Calculated properties

formula; space group; case; functional; result; observed
Pd4SO3; No. 121; -; PET-OMAD-S (machine-learned potential); "transverse speed of sound in a polycrystal 1.958 km/s; elastic Debye temperature 276.7 K"; -
Cd2PbS2Te; No. 156; constrained to the Cd2HgS2Te lattice; r²SCAN; "mean distance to the nearest neighbour 2.564 Å; mean distance from the Pb site to its 4 nearest neighbours 2.811 Å"; -
AuInSn; No. 131; -; PET-OMAD-S (machine-learned potential); volume 24.0 Å³ per atom; -
Ni3Sn; No. 221; constrained to the Ni3Ga lattice; WC; magnetic moment 0.00 μB per atom; -
HfTiNi2Ge2; No. 160; -; r2SCAN+rVV10; volume 15.5 Å³ per atom; -
AgBi3O6; P2/m; -; HSE03; volume 15.4 Å³ per atom; -
AgInGeTe2S2; No. 5; -; HSE06; calculated band gap 1.64 eV; -
SrYPt2; No. 38; -; GGA-PBEsol; "Poisson's ratio (Hill average) 0.323; longitudinal speed of sound in a polycrystal 3.351 km/s; transverse speed of sound in a polycrystal 1.713 km/s; elastic Debye temperature 199.9 K"; -
LiGaSi2O6; No. 21; -; GGA-PBEsol; volume 13.5 Å³ per atom; LiGaSi2O6 (P21/c): volume = 10.03 Å³/atom (100 K, diffraction)
SrCdO2; No. 152; -; MACE-MPA-0 (machine-learned potential); volume 18.7 Å³ per atom; -
Ga3AlSb4; Pm; -; HISS; volume 28.5 Å³ per atom; -
Ti3RuCN3; P4mm; -; PET-MAD-S 1.6 (machine-learned potential); lowest optical phonon at the zone centre (negative if imaginary) -61.13 cm⁻¹; -